Al2GaN2As (space group P3m1, No. 156), (10-10) biaxial strain, ε_∥ = +1.5%, ε_⊥ = 0 / HSE06 / DOS within ~0.4 eV of E_F 0.083 states/eV per atom
Co2BaSi (space group P63/mmc, No. 194), under biaxial strain of -1.2% in the (0001) plane / r²SCAN / DOS within ~0.2 eV of E_F 0.376 states/eV per atom / spin polarization near the Fermi level 12.03 % / maximum local spin moment 1.684 μB
CuNiLa2 (space group Fm-3m, No. 225) / vdW-DF2 (remark: doubtful: it includes the strain energy of another functional's geometry) / E_f -0.20 eV/atom
LuKO2 (space group P63/mmc, No. 194) / HSE06+BSE / real part of the complex refractive index at 589 nm with excitonic effects 1.944
SnGaInZnN4 (space group Aem2, No. 39), Cm ordered phase, 100% dissimilar pairs / OFR2 (remark: doubtful: it includes the strain energy of another functional's geometry) / E − E(Pm ordering) -39.59 meV/atom
C14H4Te12 (space group P21, No. 4) / HSE06+D3 / mean Te-site bond distance (CN = 2) 2.098 angstrom
SnHfS2Te2 (space group P-3m1, No. 164), under biaxial strain of -1% in the (0001) plane / rev-vdW-DF2 (remark: doubtful) / energy difference ΔE with respect to the unstrained lattice 1.998 meV/atom
CsRbBi3 (space group Fmmm) / PET-OMAD-S (machine-learned potential) (remark: without LO-TO splitting) / highest phonon wavenumber at q = 0 (without LO–TO splitting) 130 cm-1
Co3AsO8 (space group R-3m, No. 166), pressure: 20 GPa / r²SCAN / lattice parameter a 5.290 angstrom / unit-cell edge length c 13.37 angstrom / calculated density 5.838 g cm⁻³ / average nearest-neighbor distance 1.822 angstrom
NiNa2Mn2O6 (space group R3) / r²SCAN (remark: doubtful: it includes the strain energy of another functional's geometry) / E_f -1.93 eV/atom
NiPdTi2Si4 (space group Pm, No. 6), keeping the Hf2PdNiSi4 lattice / PBEsol / DOS within ~0.2 eV of E_F 0.641 states/eV per atom
AuSbTe (space group C2/c, No. 15) / PET-OMAD-S (machine-learned potential) (remark: doubtful: it relaxed to a cell whose proportions differ from the given one's by over 8%) / volume 25.7 Å^3/atom
Y2Se3 (space group Ia-3) / PBEsol / hole effective mass (harmonic mean over directions) 0.565 m₀
NbYPb2O6 (space group C2/m, No. 12) / M06-SX / calculated electronic band gap 3.30 eV
La3Hg3Bi4 (space group I-43d), on the lattice of La3Au3Bi4 / HSE06 / calculated electronic band gap 0.00 eV
Fe3MnN4 (space group P-43m, No. 215) / PBEsol+DMFT / largest screened d-shell local moment in the paramagnetic phase 2.486 μB / max. d-shell μ_inst 3.004 μB
rhombohedral LaFeO3 (space group R-3c) / r²SCAN / volume 12.2 Å^3/atom [experiment: LaFeO3 (Pnma): volume 12.10 Å³/atom (50 K, diffraction)]
AgPdRhZr (space group Pmmm, No. 47) / HSE06 / DOS within ~0.2 eV of E_F 0.156 states/eV per atom / average Fermi velocity 5.201 10⁵ m/s
GaLi8 (space group I4/mmm, No. 139) / mBEEF / E_f -0.11 eV/atom
Pb3S2Te (space group P-3m1), P3m1 order with 17% unlike pairs / HSE06 / calculated electronic band gap 0.78 eV
PdMoNb6 (space group Fmmm, No. 69) / rev-vdW-DF2 / calculated electronic band gap 0.00 eV
γ-TiAl (space group P4/mmm) / LDA / DOS within ~0.2 eV of E_F 0.911 states/eV per atom / average Fermi velocity 3.675 10⁵ m/s
C4H6S (space group C2/c, No. 15) / SCAN+rVV10 / E_f 0.01 eV/atom
InGaSTe (space group Ima2), at 6 GPa / MGGAC (remark: doubtful: so small a gap may close between the k-points) / calculated electronic band gap 0.07 eV
NiMnSeS (space group Pmm2, No. 25), +2% uniaxial strain parallel to [010] / rSCAN / DOS within ~0.2 eV of E_F 0.520 states/eV per atom / average Fermi velocity 3.200 10⁵ m/s
NbVO5 (space group Cc), +3% uniaxial strain along [010] / PBEsol+U / calculated electronic band gap 2.13 eV
Ge4SeTe3 (space group Pm), at 2 GPa / LDA / calculated direct band gap 0.149 eV
hafnium indium carbide MAX phase (space group P63/mmc, No. 194), -3% uniaxial strain parallel to [1-100] / LDA / DOS within ~0.2 eV of E_F 0.255 states/eV per atom
GaTa2Ge (space group P63/mmc, No. 194) / PET-OMat-S (machine-learned potential) / isotropic shear modulus μ (Hill approximation) 78.88 GPa / VRH Young's modulus 199.4 GPa / C11 208.3 GPa / C12 69.87 GPa / C13 129.3 GPa / C33 218.1 GPa
GaCoMo4S8 (space group F-43m, No. 216) / HSE06 / net spin moment 0.14 μB per atom
niobium diphosphide (space group C2/m, No. 12), under biaxial strain of +1% in the (001) plane / PBEsol / energy difference ΔE with respect to the unstrained lattice 3.073 meV/atom / mean biaxial stress (tension positive) 3.132 GPa
In2Ag6Ni3 (space group C2/m, No. 12) / MS1 (remark: doubtful: it includes the strain energy of another functional's geometry) / E_f 0.11 eV/atom